Calculated properties

Formula; Symmetry; Case; Functional; Remark; Volume [Å³ per atom]; measured
SiGe; P21/m; -2.4% biaxial strain in the (001) plane; GFN1-xTB (tight binding); -; 22.5; -
trigonal ordered Ge0.875Si0.125; P3m1; -; SevenNet-0 (machine-learned potential); -; 23.2; -
GeSb2SeTe3; R3m; -; rev-vdW-DF2; -; 28.9; -
trigonal YAl4BN6; P3m1; -; SevenNet-0 (machine-learned potential); -; 11.0; -
orthorhombic NbCoCu; Imma; -0.8% equibiaxial strain in (001); PET-OMat-S (machine-learned potential); -; 13.2; -
tetragonal TeMoO6; P4/mmm; -; PET-OMat-S (machine-learned potential); -; 13.9; -
TiO2; Fd-3m; at 3 GPa; Buckingham (force field); -; 24.6; TiO2 (P42/mnm) at ambient pressure: volume 10.40 Å³/atom (diffraction)
orthorhombic ZrNbN2; Pmmn; -; GGA-PBEsol; -; 11.1; -
monoclinic ordered Zr0.25Ti0.75O2; P2; -; MACE-MPA-0 (machine-learned potential); -; 11.2; -
trigonal MoSSe; P3m1; +0.5% equibiaxial strain in (0001); GFN1-xTB (tight binding); doubtful: it relaxed to a cell whose proportions differ from the given one's by over 8%; 19.1; -
cubic Li (metallic lithium); Im-3m; -; PBE+D3; -; 19.1; volume 21.61 Å³/atom (293 K, diffraction)
trigonal GeZnO2; P3m1; -; GGA-PBE; -; 15.6; -
Mo2Rh3; P-3m1; at 10 GPa; GGA-PBEsol; -; 13.9; -
RuZrTiN3; P3m1; -; SevenNet-0 (machine-learned potential); -; 10.9; -
rhombohedral CsLuS2; R-3m; -; GGA-PBE; -; 28.3; -
monoclinic ordered MgGa0.5Al1.5O4; Cm; uniaxial strain ∥ [010]: +2.4%; MACE-MPA-0+D3(BJ) (machine-learned potential); -; 10.2; -